DFT results

TaW2N3 (space group R32), on the lattice of TaV2N3; optB88-vdW; mean density of states in a window of roughly ±0.2 eV centred on EF 0.401 states/eV per atom
Ga5IrU (space group P4/mmm, no. 123); MACE-MPA-0 (machine-learned potential); volume 18 Å^3/atom; vs measured: volume 17.96 Å³/atom (diffraction)